Within DFT (PBEsol), rock-salt MgSe [Fm-3m] (-0.75% uniaxial strain along [111]) (remark: without LO-TO splitting) is found to have a highest Γ-point phonon frequency of 193 cm-1.
tetragonal Hf3Zn2In [P4/mmm, no. 123] (+1% uniaxial deformation along [001]) was studied in DFT (PBEsol) (remark: without LO-TO splitting), where its highest Γ-point phonon frequency equals 187 cm-1.
Within r2SCAN meta-GGA, tetragonal germanium dioxide (-0.75% equibiaxial strain in (110)) (remark: without LO-TO splitting) is found to have a highest Γ-point phonon frequency of 872 cm-1. When unstrained GeO2 (rutile-type, P42/mnm) is measured, the highest zone-centre phonon is 873 cm⁻¹ (300 K, micro-Raman spectroscopy).
monoclinic K3RbGe2As4 [Cm, no. 8] (+1% uniaxial deformation along [100]) was studied in r2SCAN meta-GGA (remark: without LO-TO splitting), where its highest Γ-point phonon frequency equals 271 cm-1.
tetragonal Cu2HgPbS4 [I-42m, no. 121] (under an applied pressure of 4 GPa) was studied in HSE06 hybrid DFT (remark: without LO-TO splitting), where its highest Γ-point phonon frequency equals 341 cm-1.
Within HSE06 hybrid DFT, tetragonal ordered Ba2Mg0.5Zn0.5 [P4/mmm, no. 123] (remark: without LO-TO splitting) is found to have a highest Γ-point phonon frequency of 158 cm-1.
trigonal CMo2 [P-3m1, no. 164] was studied in HSE06 hybrid DFT (remark: without LO-TO splitting), where its highest Γ-point phonon frequency equals 631 cm-1.
Within r2SCAN meta-GGA, monoclinic cadmium nitride [C2/m, no. 12] (remark: without LO-TO splitting) is found to have a highest Γ-point phonon frequency of 486 cm-1.
Within r2SCAN meta-GGA, B2 CoFe [Pm-3m, no. 221] (remark: without LO-TO splitting) is found to have a highest Γ-point phonon frequency of 279 cm-1.
monoclinic aluminum phosphate [P21, no. 4] was studied in HSE06 hybrid DFT (remark: without LO-TO splitting), where its highest Γ-point phonon frequency equals 1282 cm-1.
Au4In3 [I4/mmm] was studied in DFT (PBEsol) (remark: without LO-TO splitting), where its highest Γ-point phonon frequency equals 181 cm-1.
skippenite (Bi2Se2Te) was studied in r2SCAN+D3(BJ) (remark: without LO-TO splitting), where its highest Γ-point phonon frequency equals 172 cm-1. In experiments on it, the highest zone-centre phonon is 159 cm⁻¹ (rhombohedral tetradymite-type, 300 K, polarised micro-Raman).
trigonal Ga4Al2Sb3P3 [P3m1, no. 156] was studied in r2SCAN meta-GGA (remark: without LO-TO splitting), where its highest Γ-point phonon frequency equals 429 cm-1.
orthorhombic Mo4Pt3Cu [Cmm2, no. 35] was studied in DFT (PBEsol) (remark: without LO-TO splitting), where its highest Γ-point phonon frequency equals 235 cm-1.
Within DFT (PBEsol), Cs2NaAuO [P4/mmm] (remark: without LO-TO splitting) is found to have a highest Γ-point phonon frequency of 424 cm-1.
Within PET-MAD-S 1.6 (machine-learned potential), monoclinic ScB3N4 [Pm, no. 6] (remark: without LO-TO splitting) is found to have a highest Γ-point phonon frequency of 1242 cm-1.